According to GGA-PBEsol, Co4Ag3 [I4/mmm] (on the lattice of Ir4Ag3) has a theoretical band gap of 0.00 eV.

According to HSE12, HfO2 [P42/nmc] (+1.6% uniaxial strain along [110]) has a theoretical band gap of 6.75 eV. In the lab, unstrained HfO2 (phase not stated) shows a band gap of 5.8 eV (approximate).

According to PBE0, Al2SSe2 [I4_1md] has a theoretical band gap of 4.29 eV.

According to HISS, Rh3RuZr2Hf2 [Pm] (Amm2 order with 40% unlike pairs) has a theoretical band gap of 0.00 eV.

According to PBE0-1/3, Mo2Cu2O7 [P-1] has a theoretical band gap of 3.76 eV.

At the GGA-PBEsol level, Ag4LaBa3 [R-3m] shows a theoretical band gap of 0.00 eV.

At the HSE level, MgHg2ZnTe4 [R3m] (R3m order with 10% unlike pairs) shows a theoretical band gap of 0.63 eV.

At the MS0 level, AgCu2O4 [Imma] (-1.5% biaxial strain in the (010) plane) shows a theoretical band gap of 0.00 eV.

According to HSE, Ba3HfMn2O9 [P-3m1] (+1.5% shear strain between [0001] and [11-20]) has a theoretical band gap of 2.71 eV.

According to r²SCAN0, beta-SnS [Cmcm] (-1% biaxial strain in the (010) plane) has a theoretical band gap of 1.22 eV. As measured, unstrained SnS (orthorhombic layered, Pnma) has a band gap of 1.15 eV (80 K, optical absorption).

At the HSE03 level, Ga5FeLa [P4/mmm] (on the lattice of UFeGa5) shows a theoretical band gap of 0.00 eV.

According to rVV10, HfTaC2 [C2/m] has a theoretical band gap of 0.00 eV.

According to r²SCAN, Ca4Mg2As2BiSb [Cm] has a theoretical band gap of 1.26 eV.

According to GGA-PBEsol, Ti2Co2Hf3Si5 [Pmm2] has a theoretical band gap of 0.00 eV.

According to PBEsol0, ZrSiS4 [I4_1/amd] (at 1 GPa) has a theoretical band gap of 3.18 eV.

At the HSEsol level, SbAs5S3Se6 [Cm] (-3% uniaxial strain along [100]) shows a theoretical band gap of 0.85 eV.

At the HSE level, Pd6MnSc [P4/mmm] shows a theoretical band gap of 0.00 eV.

According to PBEsol+DMFT, GaMnGe [P4/nmm] (+2% biaxial strain in the (001) plane) has a theoretical band gap of 0.00 eV.

At the BLYP level, AgCu3Ga3 [I4mm] shows a theoretical band gap of 0.00 eV.

According to HSE, Ti3Y5N8 [R-3m] (+1.6% uniaxial strain along [1-100]) has a theoretical band gap of 0.00 eV.

According to GW (G₀W₀@PBEsol), PdPt7 [Fm-3m] (at 12 GPa) has a theoretical band gap of 0.00 eV.

According to TPSS, SnZnCdSe4 [I-4] has a theoretical band gap of 1.09 eV.

According to DD-RSH-CAM, C14H14F2N2OZn [P-1] has a theoretical band gap of 4.35 eV.

At the HSE level, fcc NpH2 (+2.4% biaxial strain in the (001) plane) (remark: not the ground state) shows a theoretical band gap of 0.00 eV.